formula  space group  lab value  functional  result
AuCs₄Cl₃  P4/mmm, tetragonal  -  HSE06 hybrid DFT  computed E_g (direct) 3.35 eV
plumbous oxide  Ibam, orthorhombic  PbO (P4/nmm): smallest direct gap = 2.84 eV (300 K, optical absorption)  HSE06 hybrid DFT  computed E_g (direct) 3.25 eV
Mg2AsBr  I-42d  -  HSE06+D3  computed E_g (direct) 2.56 eV; crystal density 3.11 g/cm^3; E_hull (compound itself excluded from the hull) 229 meV per atom
AlNaGeO₄  P6₃, hexagonal  -  HSE06 hybrid DFT  computed E_g (direct) 5.72 eV
MgLiP  P4/nmm, tetragonal  -  r2SCAN meta-GGA  computed E_g (direct) 2.29 eV
iron tetraphosphide  C222₁, orthorhombic  FeP4 (monoclinic, P21/c): band gap = 0.32 eV (300 K, thermal gap, twice the resistivity activation energy, resistivity vs temperature)  HSE06 hybrid DFT  computed E_g (direct) 2.18 eV
ScI3  R-3  -  HSE06 hybrid DFT  computed E_g (direct) 3.25 eV
RbGeBrF₃  Cm, monoclinic  -  HSE06 hybrid DFT  computed E_g (direct) 4.18 eV
KPHF₅  P4/nmm, tetragonal  -  HSE06 hybrid DFT  computed E_g (direct) 9.18 eV
ScCuSe₂  P3m1, trigonal  ScCuSe2 (trigonal, P-3): density = 5.39 g/cm³ (X-ray)  HSE06+D3  computed E_g (direct) 2.27 eV; crystal density 5.49 g/cm^3; E_hull (compound itself excluded from the hull) 16 meV per atom
BiSbSe3  Pmn21  -  HSE06 hybrid DFT  computed E_g (direct) 0.80 eV
Na₃F₅  P-3m1, trigonal  -  HSE06 hybrid DFT  computed E_g (direct) 4.32 eV
ScHO  F-43m  -  HSE06 hybrid DFT  computed E_g (direct) 5.01 eV
PMW  R3, rhombohedral  -  HSE06 hybrid DFT  computed E_g (direct) 4.07 eV
cadmium orthosilicate  I-42m, tetragonal  -  HSE06 hybrid DFT  computed E_g (direct) 4.07 eV
BaNO₂Cl  Pmmn, orthorhombic  -  HSE06 hybrid DFT  computed E_g (direct) 3.81 eV